First-principles data

compound & space group & theory & elastic constant C33 [GPa] & elastic constant C44 [GPa] & elastic constant C66 [GPa] & experimental value \\
\hline
Ti2GaN & P63/mmc & HSE06+D3 & 356 & 152 & 146 & - \\
rock-salt LiBr & Fm$\bar{3}$m, cubic & SCAN & 52.3 & 22.0 & 22.0 & C44 = 19.1 GPa (rock salt, single crystal) \\
rock-salt CaSe & - & r2SCANh & 117 & 30.2 & 30.2 & - \\
AlB2-type CrB$_2$ & P6/mmm, hexagonal & r2SCANh & 387 & 142 & 269 & C33 = 343.3 GPa (single crystal, 300 K, rectangular parallelepiped resonance), C44 = 143.1 GPa (single crystal, 300 K, rectangular parallelepiped resonance), C66 = 233.2 GPa (single crystal, 300 K, rectangular parallelepiped resonance) \\
Tb$_3$Fe$_5$O$_{12}$ garnet & - & r2SCAN+D4 & 279 & 75.4 & 75.4 & - \\
sillenite Bi$_{12}$GeO$_{20}$ & - & AM05 & 112 & 24.2 & 24.2 & C44 = 25.52 GPa (single crystal) \\
V2GeC & P63/mmc & revPBE+D3 & 334 & 187 & 91.5 & - \\
orthorhombic Fe$_4$O$_5$ & Cmcm, orthorhombic & r2SCAN+U & 293 & 66.4 & 79.9 & - \\
Mg10Si3O14(OH)4 & Pnn2 & vdW-DF2 & 256 & 77.7 & 76.2 & - \\
α-Li$_2$IrO$_3$ & - & HSEsol & 198 & 53.3 & 69.0 & - \\
B1 KCl & - & AM05 & 34.6 & 6.7 & 6.7 & C44 = 6.3 GPa (cubic, single crystal) \\
rock-salt CaO & - & r2SCAN+D3 & 244 & 79.6 & 79.6 & C44 = 81 GPa (NaCl type, single crystal, 298 K, adiabatic) \\
uvarovite (Ca$_3$Cr$_2$Si$_3$O$_{12}$) & - & r2SCAN+D3 & 318 & 87.3 & 87.3 & C44 = 84 GPa (uvarovite, garnet, single crystal, 298 K) \\
rock-salt LiCl & - & vdW-DF2 & 49.9 & 25.9 & 25.9 & C44 = 24.6 GPa (rock-salt, single crystal, 298 K) \\
CoPt3 & Pm-3m & BLYP & 259 & 75.8 & 75.8 & C44 = 102 GPa (L12 ordered (Cu3Au type), single crystal, 300 K, inelastic neutron scattering) \\
titanite (CaTiSiO$_5$) & C2/c, monoclinic & vdW-DF2 & 232 & 53.1 & 66.6 & - \\